Calculated properties

At the HSE06+D3 level, chalcopyrite As2CdSn (I-42d, No. 122) shows a calculated E_gap of 0.43 eV. Measurements on it find a band gap of 0.26 eV.
At the r²SCANh level, Ag8GaAl7O16 (P1) shows a calculated E_gap of 2.06 eV.
According to GW (G₀W₀@r²SCAN), rock-salt CaO (start: r²SCAN) has a calculated E_gap of 6.45 eV. Experiment gives it a band gap of 6.9 eV (direct, optical).
According to r²SCAN, Ir2Nd5Pb (I4/mcm, No. 140) (remark: 4f levels left out) has a calculated E_gap of 0.00 eV.
At the GW (G₀W₀@r²SCAN) level, cubic perovskite F3KZn (start: r²SCAN) shows a calculated E_gap of 8.25 eV.
According to HSE, Ag2O11Te4 (P-1, No. 2) has a calculated E_gap of 2.81 eV.
According to HSE, Ca17Ga18MgS27Se18 (P3m1, No. 156) has a calculated E_gap of 1.91 eV.
According to r²SCANh, Ca16Ge15NO48 (P-1, No. 2) has a calculated E_gap of 1.08 eV.
According to HSE, O6Pb2TiZr (P4mm, No. 99) has a calculated E_gap of 3.48 eV.
At the r²SCAN+rVV10 level, As32Cd8Ge8In15Ru (I-4, No. 82) shows a calculated E_gap of 0.00 eV.
According to r²SCAN, Sm2Ga2Se (R-3m) (remark: 4f levels left out) has a calculated E_gap of 0.00 eV.
At the HSE level, Al2O6Sr3 (I4/mmm, No. 139) shows a calculated E_gap of 3.68 eV. As measured, Al2O6Sr3 (Pa-3) has a band gap of 6.3 eV.